Calculated properties

Sc2Ge2Te7 (C2/m) / rSCAN (remark: doubtful: it includes the strain energy of another functional's geometry) / formation energy per atom: -0.5 eV atom⁻¹
Bi2HfO6Pb (R3) / GGA-PBEsol / stiffness matrix element C13: 60.55 GPa / stiffness matrix element C33: 72.66 GPa / stiffness matrix element C44: 24.43 GPa / isotropic Poisson ratio (VRH): 0.426 / polycrystalline longitudinal sound velocity: 3.254 km s⁻¹ / shear sound speed (polycrystalline): 1.165 km s⁻¹
Ni4YbZn (F-43m) / HSEsol (remark: doubtful) / electronic density of states near the Fermi level (within about 0.2 eV): 0.441 states/eV per atom / spin polarization P close to the Fermi level: -58.26 %
tetrataenite (FeNi) / DFT-LDA / V/N: 10 Å³/atom; vs measured: volume 11.49 Å³/atom (diffraction)